Computed values

Within DFT-PBEsol, a sheet of ZrTiSeSO4 (remark: doubtful) is found to have an electron affinity of 5.1 eV.
Within AM05, a neutral Va<sub>Ge</sub> center (site 2 of 3) in Si<sub>4</sub>Ge<sub>3</sub>Sn (P3m1) (vs. pure elements, 32 atoms/cell) (remark: doubtful: it includes the strain energy of another functional's geometry) is found to have a formation energy of 2.5 eV.
Within DFT-PBE, the (110) zinc-blende ZnTe surface (film 8.7 angstroms in thickness) is found to have an electron affinity of 3.5 eV. When ZnTe (F-43m) is measured, the electron affinity is 3.5 eV (approximate value).
The (110) surface of Cu<sub>2</sub>InAl<sub>3</sub> intermetallic (Fmm2) (film 8.6 angstroms in thickness) was studied in DFT-PBEsol, where its mean distance to the nearest neighbour equals 2.517 Å, its distance between the film's outermost nuclei equals 7.221 Å and its shortest distance between two atoms equals 2.436 Å.
A sheet of Sb4SSe2Te3 (Cm) (2 layers) was studied in HSE06@PBE, where its theoretical band gap equals 0.6 eV.
The (001) surface of SnGe (tin germanide) (Pmma) (hydrogen-terminated film, 18.5 Å thick) was studied in DFT (LDA), where its work function equals 4.5 eV.
Within r2SCAN+rVV10, a neutral Va<sub>Sb</sub> center (site 2 of 2) in hexagonal GeSb<sub>4</sub>Te<sub>7</sub> (vs. pure elements, 36 atoms/cell) is found to have a formation energy of 1.4 eV.
Within DFT-PBEsol, a neutral Al-on-Ga antisite in InGaAlSb3 (P3m1) (24-atom cell, from the pure elements) is found to have a formation energy of 0.0 eV.
Sc4InN5 (R-3m) was studied in HSE03, where its theoretical band gap equals 1.2 eV.
the (110) cubic double perovskite Ba<sub>2</sub>YTaO<sub>6</sub> surface (film 8.9 angstroms in thickness) was studied in PBE0@PBE, where its theoretical band gap equals 4.4 eV. Measurements on bulk Ba2YTaO6 (Fm-3m) find a band gap of 4.6 eV (powder, diffuse reflectance).
Within DFT-PBE, a neutral W<sub>Nb</sub> center in NbWS<sub>2</sub>Se<sub>2</sub> (P-6m2) (periodic cell with 24 atoms) (remark: doubtful) is found to have a density of states within about 0.4 eV of the Fermi level of 0.317 states/eV per atom.
CoNiGeSi (Pmc2<sub>1</sub>) was studied in SevenNet-l3i5 (machine-learned potential), where its shear modulus (Hill average) equals 43.89 GPa and its Young's modulus (Hill average) equals 121.1 GPa.